First-principles data

- HT-clinoenstatite magnesium metasilicate, (010) plane strained biaxially by +1%, remaining dimensions unchanged: PET-OMat-S (machine-learned potential) energy relative to the unstrained cell 1.749 meV/atom, mean in-plane stress, positive in tension 2.584 GPa
- rhenium sulfide selenide (ReSeS) [P-3m1]: r2SCAN+D3(BJ) volume 19.2 Å³ per atom
- CaO4Zn3 [I-42m]: DFT-r2SCAN density 4.774 g/cm³, mean distance to the nearest neighbour 2.010 Å, lattice constant a 4.784 Å, lattice constant c 9.124 Å, mean distance from the Ca site to its 4 nearest neighbours 2.225 Å
- orthorhombic tridymite (silica) [C2221]: DFT-PBEsol lattice constant a 5.001 Å, lattice constant b 8.875 Å, lattice constant c 8.318 Å, density 2.162 g/cm³, mean distance to the nearest neighbour 1.615 Å, shortest distance from Si to its first shell of neighbours 1.610 Å; vs experiment: a = 5.034, b = 8.755, c = 8.212 Å (diffraction, on the paper's own axes), density = 2.26 g/cm³ (α-tridymite, natural mineral)